Computed values

According to HSE06, Lu2AuO2F3 in C2/m has a volume of 14.7 Å³/atom.
At the r²SCAN+rVV10 level, Li2Mn3S4 in No. 50 shows an energy of formation of -1.14 eV/atom.
At the r²SCAN+U level, BiMnO(AsO4) in No. 15 shows a largest atomic moment of 4.00 μB, a magnetisation of 0.00 T and a lead of parallel spins over the best other order of -29 meV per magnetic atom.
At the r²SCAN+rVV10 level, Cs6OTeBr2 in No. 146 shows a density of 3.78 g/cm³, an energy above competing phases of 142 meV/atom and a cohesive energy of 2.75 eV/atom.
According to r²SCAN+rVV10, KFe2F6 in No. 12 has a net moment of 0.00 μB/atom.
At the r²SCAN+rVV10 level, TlPrHgTe3 in No. 160 shows an energy of formation of -0.86 eV/atom.
According to PBE, LuBS3 in Pna21 has an energy of formation of -1.14 eV/atom.
At the r²SCAN+rVV10 level, YPaBr8 in I-4 shows a net moment of 0.00 μB/atom.
According to r²SCAN, SrIr2Sn2 in No. 129 has a density of 10.61 g/cm³, a cohesive energy of 5.04 eV/atom and a states at Fermi level of 0.462 per eV per atom.
According to r²SCAN, Ti3Ni3BeSi2 in No. 189 has an energy of formation of -0.68 eV/atom.
According to PBE, ScCoGa in No. 62 has an energy of formation of -0.51 eV/atom.
According to r²SCAN+U, with Eu²⁺ and U = 5 eV, Eu2NBr in No. 194 (U: 5, valence: 2) has a band gap with the 4f electrons by r2SCAN+U of 0.95 eV.
According to r²SCAN, YPtGe3 in No. 65 has a density of 8.44 g/cm³, an energy above competing phases of 85 meV/atom, a cohesive energy of 4.95 eV/atom and a states at Fermi level of 0.24 per eV per atom.
At the r²SCAN+rVV10 level, TlLuS2 in No. 160 shows a density of 7.47 g/cm³, an energy above competing phases of 17 meV/atom and a cohesive energy of 4.95 eV/atom.
According to PBE, Ta2SiB2 in P4/mbm has a density of 11.86 g/cm³, an energy above competing phases of 321 meV/atom, a cohesive energy of 7.03 eV/atom and a states at Fermi level of 0.62 per eV per atom.
At the HSE06+D3 level, dicalcium cuprate in No. 71 shows a largest atomic moment of 0.64 μB and a magnetisation of 0.00 T. Experimentally, Ca2CuO3 (Immm) has an ordered moment of 0.1 μB (for Cu, approximate value).
At the r²SCAN level, BaMn2H6 in No. 191 shows a density of 4.10 g/cm³, an energy above competing phases of -82 meV/atom, a cohesive energy of 2.84 eV/atom and a states at Fermi level of 0.24 per eV per atom.
According to HSE06+D3, Na2CuV2F14 in C2 has a largest atomic moment of 0.81 μB, a magnetisation of 0.00 T and a lead of parallel spins over the best other order of -46 meV per magnetic atom.
At the r²SCAN+rVV10 level, PbAuI3 in No. 148 shows a net moment of 0.00 μB/atom.
According to r²SCAN+rVV10, metaarsenic acid in No. 102 has an energy of formation of -1.13 eV/atom.
At the HSE06 level, Na2Be3H8 in No. 5 shows a theoretical band gap of 5.61 eV.
At the r²SCAN level, TiNiGe in No. 166 shows a net moment of 0.00 μB/atom.
At the r²SCAN level, K2Li4UO6 in No. 164 shows a volume of 13.6 Å³/atom. In the lab, it shows a volume of 13.64 Å³/atom (diffraction).
At the r²SCAN level, MnThN2 in No. 152 shows a net moment of 0.00 μB/atom.
According to r²SCAN, NaCr2O3 in No. 166 has a volume of 10.5 Å³/atom.
At the r²SCAN level, Os2SbAsTe2 in No. 4 shows a bulk modulus of 134 GPa.
At the r²SCAN+rVV10 level, HgSe in P42/n shows a density of 7.77 g/cm³, an energy above competing phases of 92 meV/atom and a cohesive energy of 1.88 eV/atom. Measurements on HgSe (F-43m) find a cohesive energy of 80 kcal/mol. Measurements on HgSe (sphalerite, F-43m) find a density of 8.239 g/cm³ (298 K, X-ray density).
At the GW (G₀W₀@r²SCAN) level, Cs2NbOBr5 in No. 107 shows a theoretical band gap of 3.77 eV.
According to PBE, BaRh4B4 in No. 86 has a bulk modulus of 179 GPa.
According to HSE06, PbHgInF7 in Cm has a volume of 16.0 Å³/atom.
According to r²SCAN, OsO2 in P42/mnm has a volume of 10.6 Å³/atom. As measured, OsO2 (P42/mnm) has a volume of 10.75 Å³/atom (diffraction).
At the a fit to the RPA's screening (on r²SCAN's bands) level, Li2HfS3 in No. 71 shows an inverse range of the screening of 1.28 Å⁻¹.